crystal	symmetry	case	theory	remark	result	measured
Sc<sub>3</sub>GeO	Pm-3m, No. 221	-	DFT-LDA	-	N(E) within ~0.2 eV of E<sub>F</sub> 0.856 states/eV per atom; G<sub>Hill</sub> 48.06 GPa; VRH Young's modulus 127.8 GPa; elastic stiffness coefficient c<sub>11</sub> 195.3 GPa; elastic stiffness coefficient c<sub>12</sub> 90.13 GPa; elastic stiffness coefficient c<sub>44</sub> 45.26 GPa	-
RbVOBrCl3	P1	-	r²SCAN	-	computed energy gap 1.18 eV	-
TaNbRu<sub>3</sub>Co<sub>3</sub>	P4mm, No. 99	-	rSCAN	-	formation energy -0.07 eV atom⁻¹	-
Pb<sub>3</sub>Hg<sub>2</sub>Se<sub>5</sub>	R3m, No. 160	-	GW (G0W0 from r2SCAN)	-	computed energy gap 0.94 eV	-
high-temperature hexagonal BaAl<sub>2</sub>O<sub>4</sub>	-	+5.4% shear strain between [1-100] and [0001]	DFT-LDA	-	computed energy gap 3.96 eV	unstrained BaAl2O4 (P63): band gap 5.8 eV (approximate)
TiPd<sub>2</sub>In	P4/mmm, No. 123	-	TM	doubtful: it includes the strain energy of another functional's geometry	formation energy -0.58 eV atom⁻¹	-
ZrHfRu2	P4/mmm	on the lattice of ZrTaRu2	GGA-PBEsol	-	ab-plane ρ × λ 15.30 10⁻¹⁶ Ω m²; (ρλ)_c 14.29 10⁻¹⁶ Ω m²	-
MgZn8	I4/mmm	-	HSE12s	-	V/N 16.0 Å^3/atom	-
CsK<sub>3</sub>H<sub>4</sub>S<sub>4</sub>	R3m, No. 160	-	r²SCAN	-	V/N 25.6 Å^3/atom	-
Cu<sub>3</sub>Sn	P6<sub>3</sub>/mmc, No. 194	+3% biaxial strain in the (11-20) plane	r2SCAN+rVV10	-	computed energy gap 0.00 eV	unstrained Cu3Sn (phase not stated): band gap 0 eV (a metal, no gap)
BeO	P63/m	-	r²SCAN	without LO-TO splitting	ω<sub>max</sub>(Γ) 1058 cm^-1	BeO (bromellite, P63mc): highest zone-centre phonon 1097 cm⁻¹ (Raman)
NaSrAs	F-43m, No. 216	-	CAM-B3LYP	-	V/N 31.0 Å^3/atom	NaSrAs (P-62m): volume 27.04 Å³/atom (diffraction)
ZrWMo	I4mm, No. 107	-	GGA-PBEsol	-	N(E) within ~0.2 eV of E<sub>F</sub> 0.669 states/eV per atom; mean Fermi velocity ⟨v<sub>F</sub>⟩ 5.244 10⁵ m/s; G<sub>Hill</sub> 90.67 GPa; VRH Young's modulus 236.4 GPa; elastic stiffness coefficient c<sub>11</sub> 389.7 GPa; elastic stiffness coefficient c<sub>12</sub> 110.5 GPa	-
Mo2PtRh	Cmmm	-	DFT-LDA	-	formation energy -0.27 eV atom⁻¹	-
MgSeO	P2<sub>1</sub>3, No. 198	-	GGA-PBEsol	-	polycrystalline transverse sound velocity 3.130 km s⁻¹; Debye temperature derived from elastic moduli 424.0 K	-
CoMn<sub>3</sub>B<sub>2</sub>	Fmm2, No. 42	-	GGA-PBEsol	without LO-TO splitting	ω<sub>max</sub>(Γ) 609 cm^-1	-
La<sub>2</sub>PdCuGe<sub>2</sub>	P-6m2, No. 187	+1.6% uniaxial strain along [1-100]	r²SCAN	-	mean ε<sub>trans</sub> -0.528 %	-
PtTeClF	P-1	-	rVV10	-	formation energy -0.98 eV atom⁻¹	-
PbMgK2Te4	I-42m, No. 121	-	r²SCAN	-	lowest optical phonon frequency at Γ (imaginary shown as negative) 43.41 cm^-1	-
TiAuAl	P-6m2	-	DFT-LDA	-	N(E) within ~0.2 eV of E<sub>F</sub> 0.821 states/eV per atom; mean Fermi velocity ⟨v<sub>F</sub>⟩ 2.954 10⁵ m/s	-
HfZr3Nb4N4	I4mm	-	GGA-PBEsol	-	V/N 14.0 Å^3/atom	-
Ta2CSn	R-3m	-	GGA-PBEsol	-	V/N 15.6 Å^3/atom	-
4H-SnS<sub>2</sub>	-	+2% biaxial strain in the (0001) plane	PET-MAD-S 1.6+D3(BJ) (machine-learned potential)	-	V/N 23.5 Å^3/atom	-
Pb<sub>3</sub>HgSe<sub>2</sub>Te<sub>2</sub>	R3m, No. 160	-	DFT-LDA	without LO-TO splitting	ω<sub>max</sub>(Γ) 135 cm^-1	-